Simulation summary

| formula | space group | case | functional | remark | result | lab value |
|---|---|---|---|---|---|---|
| Mg3N2 | R-3c | -0.5% uniaxial strain along [0001] | HSE | - | computed minimum vertical band gap 2.333 eV | unstrained Mg3N2 (Ia-3): band gap 2.8 eV |
| TiSnPtS6 | R3, #146 | - | HSEsol+SOC | - | computed minimum vertical band gap 1.746 eV | - |
| HfPtNiCu | Pmmm, #47 | - | GGA-PBEsol | - | ρ(300 K) 29.6 μΩ·cm | - |
| Ir4P4Te3S | R3, #146 | +3% biaxial strain in the (0001) plane | HSE | - | lowest zone-centre optic mode frequency (negative when imaginary) 97.00 cm⁻¹ | - |
| InAl2P3 | I-4m2, #119 | - | r²SCAN | - | lowest zone-centre optic mode frequency (negative when imaginary) 90.96 cm⁻¹ | - |
| SrCa2Zn3 | P4/mmm | - | GGA-PBEsol | - | incompressibility 34 GPa | - |
| Sr3CaH8 | I4/mmm, #139 | - | SevenNet-0 (machine-learned potential) | without LO-TO splitting | ω_max(Γ) 1001 cm⁻¹ | - |
| ScAgS2 | P-421m, #113 | - | r²SCAN | - | volume 19.4 A^3/atom | - |
| MoCuNi2 | I-4m2 | - | MACE-MPA-0 (machine-learned potential) | - | volume 12.3 A^3/atom | - |
| CaLaIrZn | Amm2, #38 | - | MS1 | - | volume 24.6 A^3/atom | - |
| PdNi3Si4 | Amm2 | - | optPBE-vdW | - | volume 12.7 A^3/atom | - |
| CoGaGe | F-43m, #216 | - | PET-OMAD-S (machine-learned potential) | - | incompressibility 133 GPa | - |
| CdAl2Te4 | I422, #97 | - | AM05 | - | density of electronic states g(E) within roughly 0.2 eV on either side of the Fermi level 0.222 states/eV per atom | - |
| Rh2O3(II)-type In2O3 | - | - | MACE-MPA-0 (machine-learned potential) | - | volume 12.8 A^3/atom | In2O3 (R-3c): volume 12.61 Å³/atom (diffraction) |
| InGaY4Sb6 | Cm, #8 | - | r2SCAN+SOC | doubtful: it includes the strain energy of another functional's geometry | formation energy from the elements -0.70 eV/atom | - |
| wurtzite MgTe | P63mc, #186 | -1.5% biaxial strain in the (0001) plane | LDA | - | volume 32.4 A^3/atom | unstrained MgTe (P63mc): volume 33.00 Å³/atom (diffraction) |
| La3YIn4S12 | Pm | - | r2SCAN+SOC | - | volume 23.2 A^3/atom | - |
| LaPtSn | P-6m2, #187 | -2.4% biaxial strain in the (11-20) plane | r²SCAN | - | perpendicular strain ε⊥ along the (11-20) normal 2.788 % | - |
| NbMoRuPt | Pmmm, #47 | - | GGA-PBEsol | - | formation energy from the elements -0.33 eV/atom | - |
| Ga3AsSb2 | P63mc, #186 | - | r²SCAN | - | theoretical density 5.447 g/cm^3; average nearest-neighbor distance 2.555 Å; a-axis length 4.218 Å; c 20.88 Å; average nearest-neighbor distance at the 4-coordinate Ga site 2.593 Å | - |
| LaV2Si2C | P4/mmm, #123 | on the lattice of LaMo2Si2C | HSE | - | density of electronic states g(E) within roughly 0.2 eV on either side of the Fermi level 0.491 states/eV per atom | - |
| Sr2Mg3O5 | Immm, #71 | -0.8% uniaxial strain along [001] | SevenNet-l3i5+D3(BJ) (machine-learned potential) | - | lowest zone-centre optic mode frequency (negative when imaginary) -41.57 cm⁻¹ | - |
| Rh2NiIn4 | I4/mmm | - | GGA-PBEsol | - | density of electronic states g(E) within roughly 0.2 eV on either side of the Fermi level 0.527 states/eV per atom; shear modulus (VRH average) 47.26 GPa; Hill Young's modulus EH 126.9 GPa; C11 162.2 GPa; C12 119.3 GPa; C13 116.1 GPa | - |
| Ni2Al | I4/mmm, #139 | - | GGA-PBEsol | - | resistivity–mean free path product in the basal plane 7.210 10⁻¹⁶ Ω m²; ρ0 × λ (∥ c) 7.612 10⁻¹⁶ Ω m² | - |
| LiRhTe2 | P-3m1, #164 | - | PET-OMat-S (machine-learned potential) | - | volume 22.0 A^3/atom | - |
| Ge2PN3 | P21, #4 | - | PET-OMAD-S (machine-learned potential) | doubtful: it relaxed to a cell whose proportions differ from the given one's by over 8% | volume 12.1 A^3/atom | - |
| Mg3AlGaO6 | R3m, #160 | - | SOGGA | doubtful: it includes the strain energy of another functional's geometry | formation energy from the elements -2.48 eV/atom | - |
| BaCaBeSb2 | Cmc21 | +1.6% biaxial strain in the (100) plane, other dimensions held | GGA-PBEsol | without LO-TO splitting | ω_max(Γ) 353 cm⁻¹ | - |
| TiPtSi | P-62m | - | PET-MAD-S 1.6 (machine-learned potential) | without LO-TO splitting | ω_max(Γ) 404 cm⁻¹ | - |
| Ga2AlNP2 | I-4m2 | - | rSCAN | - | computed energy band gap 1.04 eV | - |
| Cs2LiTlCl6 | Fm-3m, #225 | - | r²SCAN | - | lowest zone-centre optic mode frequency (negative when imaginary) 50.25 cm⁻¹; relative permittivity εr (electronic contribution, averaged over directions) 3.191; static refractive index n(0) averaged over directions 1.786; Δn (ne − no) 0.000 | - |
| LaYCd2 | Fm-3m, #225 | - | GGA-PBEsol | - | incompressibility 55 GPa | - |